Computed values

| crystal | symmetry | system | measured | functional | remark | result |
|---|---|---|---|---|---|---|
| NbCoSn | F4̄3m, no. 216 | (001)-plane biaxial strain: +1.5%, cell clamped out of plane | - | PBEsol | without LO-TO splitting | top zone-centre optical mode 245 cm⁻¹ |
| ordered Si₀.₅Ge₀.₅ | Pmma, no. 51 | +2% biaxial strain parallel to (010) | - | GFN1-xTB (tight binding) | - | V/N 24 Å^3/atom |
| ordered Cd₀.₅Zn₀.₅O | P4̄m2, no. 115 | ε = +1.5% along [100], all other strain components zero | - | revPBE+D3 | - | strain energy per atom 1.670 meV atom⁻¹; uniaxial stress σ (positive in tension) 2.262 GPa |
| SnS | Pnma, no. 62 | - | Debye temperature 270 K (orthorhombic, 80 K) | r2SCAN | doubtful: it relaxed to a cell whose proportions differ from the given one's by over 8% | Debye temperature from elastic constants 215.7 K |
| Pb₂SrCaTi₄O₁₂ | I4/mmm, no. 139 | - | - | SevenNet-0 (machine-learned potential) | - | V/N 12 Å^3/atom |
| Ti₂NbN₃ | Immm, no. 71 | - | - | PBEsol | - | average DOS within approximately ±0.4 eV of the Fermi level 0.417 states/eV per atom; energy relative to the Pmmm ordering -8.679 meV atom⁻¹ |
| YBaPI₂ | P6̄m2, no. 187 | at 6 GPa | - | r2SCAN+rVV10 | - | lattice parameter along the a axis 4.384 Å; c 11.11 Å; density 4.587 g cm⁻³; nearest-neighbor distance averaged over all atoms 3.000 Å |
| SnSi₂O₆ | C2, no. 5 | - | - | MACE-MPA-0 (machine-learned potential) | - | V/N 15 Å^3/atom |
| Mo | Fm3̄m, no. 225 | - | - | CHGNet 0.3.0 (machine-learned potential) | doubtful: the cell is unstable against strain in DFT | single-crystal elastic constant C11 164.7 GPa; single-crystal elastic constant C12 234.8 GPa; single-crystal elastic constant C44 9.35 GPa |
| Si₂GeN₄ | P2₁/m, no. 11 | -1.2% biaxial strain parallel to (100) | - | GFN1-xTB (tight binding) | - | calculated bandgap energy 3.8 eV |
| cubic double perovskite Sr₂ZnWO₆ | - | - | volume 12.59 Å³/atom (diffraction) | r2SCAN | - | V/N 13 Å^3/atom |
| Ca₆SnGeO₂ | P4/mmm, no. 123 | - | - | SevenNet-l3i5 (machine-learned potential) | - | single-crystal elastic constant C44 36.51 GPa; νH 0.260; polycrystalline longitudinal sound velocity 5.462 km/s; isotropic aggregate VS 3.110 km/s; Debye temperature from elastic constants 366.9 K |
| Ag₃IBr₂ | P3̄m1, no. 164 | - | - | PBE | - | Voigt–Reuss–Hill shear modulus 9.00 GPa; VRH-averaged elastic modulus E 24.98 GPa; single-crystal elastic constant C11 49.62 GPa; single-crystal elastic constant C12 31.56 GPa; single-crystal elastic constant C13 31.16 GPa |
| MnSi2 | I4/mcm | - | - | PBEsol | - | V/N 12 Å^3/atom |
| ordered TiSi₀.₅Ge₀.₅ | C2/m, no. 12 | sheared by +1.8% between the [001] and [010] axes | - | PBEsol | - | average DOS within approximately ±0.2 eV of the Fermi level 0.585 states/eV per atom; mean carrier speed at the Fermi energy 3.689 10⁵ m/s; strain energy per atom 0.654 meV atom⁻¹; shear component of the stress tensor 0.846 GPa |
| HfTi2MoSi4 | Pmm2 | - | - | LAK | - | average DOS within approximately ±0.2 eV of the Fermi level 0.472 states/eV per atom |